Computed values

beta-SnSe, (001) in-plane biaxial strain of -1.5%; DFT-HSE06; calculated electronic band gap: 0.4 eV [expt.: unstrained SnSe (orthorhombic GeS type, Pnma): band gap 0.9 eV]
Ti2Co3Al3 (P4mm, tetragonal); MACE-MPA-0 (machine-learned potential); wavenumber of the lowest-lying optical phonon at the Brillouin zone centre (negative if imaginary): 143.3 1/cm
Y6WO12 (R-3), +2% uniaxial strain along [0001]; DFT-r2SCAN (remark: doubtful); hole effective mass (harmonic mean over directions): 2.214 m_0
Nb3TaVN5 (Cm, monoclinic), (001) in-plane biaxial strain of +2%; DFT-r2SCAN; lattice constant a: 7.745 angstrom; lattice constant b: 2.979 angstrom; lattice parameter c: 9.798 angstrom; volumetric mass density: 8.982 g/cm3; average nearest-neighbor distance ⟨d_NN⟩: 2.168 angstrom; distance from niobium to the closest atom in its first coordination shell: 2.109 angstrom
In4GaSb5 (R-3m); DFT-r2SCAN; formation enthalpy: 0.0 eV per atom
NaCo3O2F6 (P21/c, monoclinic); PBE+U; volume: 11 Å3/atom
Cd3Mg2Se4Te (Imm2, orthorhombic); DFT-r2SCAN; volume: 29 Å3/atom
VPd7 (I4/mmm, tetragonal); PET-MAD-S 1.6 (machine-learned potential); volume: 15 Å3/atom
ZrCrSb (Pnma, orthorhombic); DFT-HSE06; volume: 20 Å3/atom
CsCu2P (I41/amd), at 0.5 GPa; GLLB-SC (remark: doubtful); hole effective mass (harmonic mean over directions): 0.909 m_0
CsAlSe2 (C2/c, monoclinic); SOGGA; conduction-band effective mass: 0.26 m_0
SnCd3SeTe3 (R3m, rhombohedral); PET-OMAD-S (machine-learned potential); formation enthalpy: -0.3 eV per atom
hexagonal ZnTiO3, [0001] axis strained uniaxially by -0.5%; DFT-HSE06; conduction-band effective mass: 2.79 m_0
Lu2Sc6SbAs7 (Imm2), -2% uniaxial strain along [010]; PET-MAD-S 1.6 (machine-learned potential); volume: 21 Å3/atom
BN (Fmm2, orthorhombic); DFT-r2SCAN; calculated E_g (direct): 5.231 eV [expt.: BN (hexagonal (h-BN), P63/mmc): smallest direct gap 6.4 eV (film, 300 K, photocurrent spectroscopy)]
Ti3Co2PtSi3 (Cm, monoclinic), [001] axis strained uniaxially by +3%; DFT-r2SCAN; electronic density of states near the Fermi level (within about 0.2 eV): 0.674 states/eV per atom; ΔE vs. the undeformed cell: 6.617 meV/atom; uniaxial stress (tension positive): 4.924 GPa
Rb3TeO3F3 (R3, rhombohedral); r2SCAN0; calculated electronic band gap: 5.7 eV
rhombohedral double perovskite NiLa2MnO6; DFT-r2SCAN; compression modulus: 182 GPa
KLiZnTe2 (I-4m2, tetragonal); WC; G_H: 11.21 GPa; Hill-averaged Young's modulus: 29.03 GPa; C11: 56.35 GPa; C12: 7.07 GPa; C13: 11.84 GPa
VZnCd2Pb3 (C2/m, monoclinic); vdW-DF2 (remark: not the ground state); electronic density of states near the Fermi level (within about 0.2 eV): 0.861 states/eV per atom; spin polarisation near the Fermi level: 36.22 %; maximum local spin moment: 2.011 Bohr magnetons
MnCo3Pd (Imm2, orthorhombic), (010) in-plane biaxial strain of -1.2%; DFT-PBEsol (remark: doubtful); electronic density of states near the Fermi level (within about 0.2 eV): 1.307 states/eV per atom; spin polarisation near the Fermi level: -26.74 %; maximum local spin moment: 1.481 Bohr magnetons; ΔE vs. the undeformed cell: 3.132 meV/atom; average of the two in-plane principal stresses (tension taken as positive): -3.600 GPa
In2Al3N5 (C2/m, monoclinic); DFT-PBEsol; volume: 10 Å3/atom
TaV5Nb (P-1, triclinic), external pressure of 10 GPa; DFT-HSE06; electronic density of states near the Fermi level (within about 0.4 eV): 1.101 states/eV per atom
Mg2TaN3 (C2/c, monoclinic), [010] axis strained uniaxially by +0.75%; DFT-r2SCAN; calculated E_g (direct): 2.714 eV